{"compound": "Li2MgCd", "space_group": "Fm-3m", "method": "MS2", "V/N [Å3/atom]": 18.1}
{"compound": "KAlHf2O6", "space_group": "Amm2", "method": "MACE-MPA-0 (machine-learned potential)", "V/N [Å3/atom]": 18.4}
{"compound": "BaSrZr2O6", "space_group": "Amm2", "system": "-1.5% biaxial strain in the (001) plane", "method": "MACE-MPA-0 (machine-learned potential)", "V/N [Å3/atom]": 14.9}
{"compound": "Ba2ZrTiO6", "space_group": "P4mm", "system": "started as P4mm", "method": "PET-OMAD-S (machine-learned potential)", "V/N [Å3/atom]": 13.7}
{"compound": "CSi2", "space_group": "P-3m1", "method": "PET-OMAD-S (machine-learned potential)", "V/N [Å3/atom]": 12.8}
{"compound": "Pt", "system": "at 10 GPa", "lab value": "Pt (Fm-3m) at ambient pressure: volume = 15.08 Å³/atom (diffraction)", "method": "GGA-PBE", "V/N [Å3/atom]": 15.0}
{"compound": "Ge5Si3", "space_group": "Cm", "system": "+1% biaxial strain in the (001) plane", "method": "DFT-LDA", "V/N [Å3/atom]": 21.7}
{"compound": "Cu3Zn3OS5", "space_group": "P3m1", "system": "at 3 GPa", "method": "PBE+D3(BJ)", "V/N [Å3/atom]": 16.4}
{"compound": "GaN", "space_group": "P-6m2", "lab value": "GaN (P63mc): volume = 11.52 Å³/atom (diffraction)", "method": "GFN1-xTB (tight binding)", "V/N [Å3/atom]": 11.7}
{"compound": "P2Se5", "space_group": "Fdd2", "system": "-2.4% biaxial strain in the (100) plane", "lab value": "unstrained P2Se5 (P21/c): volume = 26.97 Å³/atom (295 K, diffraction)", "method": "GGA-PBEsol", "V/N [Å3/atom]": 26.8}
{"compound": "GeP2Se4", "space_group": "I-4m2", "method": "DFT-LDA", "V/N [Å3/atom]": 20.3}
{"compound": "famatinite Ga3AlAs4", "system": "+1% biaxial strain in the (100) plane", "method": "r²SCAN", "V/N [Å3/atom]": 23.0}
{"compound": "InN", "system": "+2.4% uniaxial strain along [0001]", "lab value": "unstrained InN (P63mc): volume = 15.39 Å³/atom (diffraction)", "method": "WC", "V/N [Å3/atom]": 16.1}
{"compound": "Zr2Ni2ZnGe", "space_group": "Amm2", "system": "-1% uniaxial strain along [010]", "method": "GGA-PBE", "V/N [Å3/atom]": 15.4}
{"compound": "NaInO2", "space_group": "R-3m", "method": "SevenNet-0 (machine-learned potential)", "V/N [Å3/atom]": 12.9}
{"compound": "CdZn3S4", "space_group": "P3m1", "system": "+3% biaxial strain in the (0001) plane", "method": "Stillinger-Weber (force field)", "V/N [Å3/atom]": 21.7}